{"formula": "Na2In2GeS6", "sg": "Cc", "xc": "BLYP", "unit cell dimension a [Å]": 12.590, "lattice parameter b [Å]": 8.149, "c lattice constant [Å]": 12.839, "angle β between lattice vectors a and c [°]": 108.64, "lab value": "a = 12.165, b = 7.821, c = 12.236 Å (single crystal, 293 K, single-crystal X-ray diffraction, on the paper's own axes)"}
{"formula": "mercury monochloride (HgCl)", "sg": "I4/mmm, #139", "xc": "r2SCAN0", "unit cell dimension a [Å]": 4.544, "c lattice constant [Å]": 11.009, "lab value": "a = 4.478, c = 10.91 Å (calomel, tetragonal)"}
{"formula": "PtSe2", "sg": "P-3m1", "xc": "vdW-DF2", "unit cell dimension a [Å]": 3.877, "c lattice constant [Å]": 5.697, "lab value": "a = 3.73, c = 5.07 Å (CdI2 type, X-ray diffraction)"}
{"formula": "Na2Be4(B2O5)(BO3)2", "sg": "P1, #1", "xc": "HSEsol", "unit cell dimension a [Å]": 8.782, "lattice parameter b [Å]": 12.693, "c lattice constant [Å]": 15.142, "lattice angle α [°]": 89.98, "angle β between lattice vectors a and c [°]": 89.97, "unit-cell parameter γ [°]": 69.68}
{"formula": "AuGa2", "sg": "Fm-3m, #225", "xc": "revTPSS", "unit cell dimension a [Å]": 6.078, "lab value": "a = 6.075 Å (fluorite type)"}
{"formula": "ferroelectric sodium nitrite", "xc": "vdW-DF2", "unit cell dimension a [Å]": 3.541, "lattice parameter b [Å]": 5.475, "c lattice constant [Å]": 5.586, "lab value": "a = 3.518, b = 5.382, c = 5.535 Å (120 K, on the paper's own axes)"}
{"formula": "orthophosphoric acid (H3PO4)", "sg": "P21/c, #14", "xc": "DFT-PBE", "unit cell dimension a [Å]": 6.007, "lattice parameter b [Å]": 4.836, "c lattice constant [Å]": 12.752, "angle β between lattice vectors a and c [°]": 96.86}
{"formula": "Cu2MnAl Heusler alloy", "sg": "Fm-3m", "xc": "RPBE", "unit cell dimension a [Å]": 5.999, "lab value": "a = 5.95 Å (L21, 298 K)"}
{"formula": "monoclinic purple tungsten oxide", "xc": "rev-vdW-DF2", "unit cell dimension a [Å]": 14.107, "lattice parameter b [Å]": 3.804, "c lattice constant [Å]": 17.793, "angle β between lattice vectors a and c [°]": 110.58, "lab value": "a = 18.329, b = 3.784, c = 14.037 Å (polycrystal, powder X-ray diffraction, on the paper's own axes)"}
{"formula": "ZnCr2Se4", "sg": "Fd-3m", "xc": "r2SCANh", "unit cell dimension a [Å]": 10.536, "lab value": "a = 10.498 Å (cubic spinel, 300 K, X-ray diffraction)"}
{"formula": "YGa2", "sg": "P6/mmm, #191", "xc": "r2SCAN+D3", "unit cell dimension a [Å]": 4.159, "c lattice constant [Å]": 4.100, "lab value": "a = 4.211, c = 4.112 Å (diffraction)"}
{"formula": "dimercury difluoride (HgF)", "sg": "I4/mmm, #139", "xc": "DFT (r2SCAN)", "unit cell dimension a [Å]": 3.660, "c lattice constant [Å]": 11.027, "lab value": "a = 3.673, c = 10.884 Å"}
{"formula": "cubic scandium(III) nitride", "xc": "AM05", "unit cell dimension a [Å]": 4.466, "lab value": "a = 4.505 Å (NaCl type)"}
{"formula": "crocoite (lead(II) chromate)", "xc": "hybrid DFT (HSE06)", "unit cell dimension a [Å]": 6.844, "lattice parameter b [Å]": 7.512, "c lattice constant [Å]": 8.826, "angle β between lattice vectors a and c [°]": 126.51, "lab value": "b = 7.434 Å (290 K, time-of-flight neutron powder diffraction, on the paper's own axes)"}
{"formula": "beta-lithium aluminide", "sg": "Fd-3m, #227", "xc": "SCAN", "unit cell dimension a [Å]": 6.338, "lab value": "a = 6.376 Å"}
{"formula": "CaC2-type LuC2", "sg": "I4/mmm", "xc": "DFT (r2SCAN)", "unit cell dimension a [Å]": 3.557, "c lattice constant [Å]": 6.021, "lab value": "a = 3.563, c = 5.964 Å (CaC2 type, 297 K, neutron diffraction)"}
{"formula": "chalcopyrite copper thiogallate", "xc": "PBE+D3", "unit cell dimension a [Å]": 5.302, "c lattice constant [Å]": 10.506, "lab value": "a = 5.35, c = 10.46 Å (chalcopyrite, 298 K)"}
{"formula": "Li2Pt3B", "sg": "P4332, #212", "xc": "rev-vdW-DF2", "unit cell dimension a [Å]": 6.806, "lab value": "a = 6.755 Å (diffraction)"}
{"formula": "trizinc diarsenide (Zn3As2)", "sg": "P42/nmc, #137", "xc": "DFT (r2SCAN)", "unit cell dimension a [Å]": 8.335, "c lattice constant [Å]": 11.700, "lab value": "a = 8.33, c = 11.78 Å"}
{"formula": "filled skutterudite CeFe4P12", "sg": "Im-3, #204", "xc": "vdW-DF3-opt2", "unit cell dimension a [Å]": 7.766, "lab value": "a = 7.792 Å (filled skutterudite, cubic, single crystal, 297 K, X-ray azimuthal scan of 002 reflection)"}
{"formula": "perovskite erbium ferrite", "xc": "revPBE", "unit cell dimension a [Å]": 5.653, "lattice parameter b [Å]": 7.698, "c lattice constant [Å]": 5.280, "lab value": "a = 5.582, b = 7.591, c = 5.263 Å (diffraction, on the paper's own axes)"}
{"formula": "spinel cadmium indium oxide", "xc": "LAK", "unit cell dimension a [Å]": 9.296, "lab value": "a = 9.166 Å (diffraction)"}
{"formula": "calcium zinc oxysulfide (CaZnOS)", "sg": "P63mc, #186", "xc": "AM05", "unit cell dimension a [Å]": 3.735, "c lattice constant [Å]": 11.297, "lab value": "a = 3.757, c = 11.404 Å"}
{"formula": "europium diselenide (EuSe2)", "sg": "I4/mcm, #140", "xc": "r2SCANh", "unit cell dimension a [Å]": 6.395, "c lattice constant [Å]": 7.795, "lab value": "a = 6.396, c = 7.859 Å (tetragonal, single crystal, 273 K, single-crystal X-ray diffraction)"}